DFT results

In the lab, unstrained MgSiO3 (Pbca) shows a volume of 10.40 Å³/atom (diffraction). PBEsol predicts that MgSiO3 post-perovskite (space group Cmcm) (+1% strain applied along the [010] axis) has a volume per atom of 8.2 Å³/atom.
GW (G0W0 from r2SCAN) predicts that Sr2NBr (space group R3m) has a calculated Eg (direct) of 3.086 eV.
Experimentally, unstrained Ni3Fe (Pm-3m) has a volume of 11.14 Å³/atom (diffraction). r2SCAN gives L12 Ni3Fe (under biaxial strain of -1.2% in the (001) plane) a volume per atom of 10.7 Å³/atom.
r2SCAN+D4 gives Ca4Cu4SbAs3 (space group I4mm) (P = 10 GPa) a volume per atom of 17.9 Å³/atom.